crystal	symmetry	case	theory	result	lab value
GaFeCr2N	P4/mmm, #123	-	r2SCAN meta-GGA	elastic constant C13 64.54 GPa; elastic constant C33 295.2 GPa; elastic constant C44 36.31 GPa; largest spin moment on one atom 2.395 μB; Poisson's ratio (Hill average) 0.256; longitudinal speed of sound in a polycrystal 5.115 km/s	-
Ni4PtRu2Mn	P4/mmm, #123	-	vdW-DF-cx	calculated band gap 0.00 eV	-
Sr2Ag2SeTeF2	P4mm	-	r2SCAN meta-GGA	volume 21.4 Å³/atom	-
cinnabar HgTe	-	uniaxial strain ∥ [0001]: -3.6%, transverse dimensions constant	HSE03	calculated smallest direct gap 1.023 eV; median energy of the optical transitions 3.083 eV	unstrained HgTe (F-43m): band gap = 0 eV (a semimetal, at an unstated temperature)
SnAu3	Fm-3m, #225	-	PET-MAD-S 1.6 (machine-learned potential)	elastic constant C11 84.03 GPa; elastic constant C12 108.0 GPa; elastic constant C44 13.77 GPa	-
GaRu8Ge2	Immm, #71	-	DFT (PBEsol)	elastic Debye temperature 359.6 K	-
CdAg2SiSe4	I-42m, #121	-	HSE06 hybrid DFT	energy of formation -0.48 eV/atom	-
C2H8CoN2O4Te2	P2_1/c, #14	under 8 GPa	rVV10	net moment 0.05 μB/atom	-